Calculated properties

| crystal | symmetry | functional | volume [Å³ per atom] | lab value |
|---|---|---|---|---|
| InGa₃Al₂As₆ | Pm, monoclinic | PBEsol | 23.8 | - |
| KPtS6I | P312 | PBEsol | 27.0 | - |
| RbAu | Pm-3m, cubic | PET-MAD-S 1.6 (machine-learned potential) | 33.7 | volume 34.41 Å³/atom (293 K, diffraction) |
| ordered Mg₀.₂₅Zn₀.₇₅ | P6₃/mmc, hexagonal | PET-OMAD-S (machine-learned potential) | 15.3 | - |
| ordered Si₀.₅Sn₀.₅ | P6₃mc, hexagonal | PBE | 27.8 | - |
| ordered Si₀.₅Sn₀.₁₂₅Ge₀.₃₇₅ | P-43m, cubic | PBEsol | 22.6 | - |
| tetragonal perovskite SrSnO₃ | - | MACE-MPA-0 (machine-learned potential) | 13.7 | SrSnO3 (Pnma): volume 13.07 Å³/atom (diffraction) |
| ordered InP₀.₅As₀.₅ | I-42d, tetragonal | PBE | 28.0 | - |
| orthorhombic ZnSiN₂ | Pna2₁, orthorhombic | PET-OMat-S (machine-learned potential) | 10.6 | - |
| Ga4AlP5 | I-4m2 | PBE | 20.8 | - |
| AuIn | Pm, monoclinic | r²SCAN | 21.7 | - |
| ordered Sn₀.₅Si₀.₁₂₅Ge₀.₃₇₅O₂ | Pmm2, orthorhombic | MACE-MPA-0+D3(BJ) (machine-learned potential) | 10.8 | - |
| BiSbSeTe₂ | R3m, rhombohedral | PBE+D3(BJ) | 30.6 | - |
| ordered BeSi₀.₅Ge₀.₅As₂ | I-4, tetragonal | PET-OMat-S (machine-learned potential) | 19.8 | - |
| SnSi₄C₃Ge₂ | P3m1, trigonal | PBEsol | 15.3 | - |
| K₂AgInCl₆ | Fm-3m, cubic | LDA | 26.2 | - |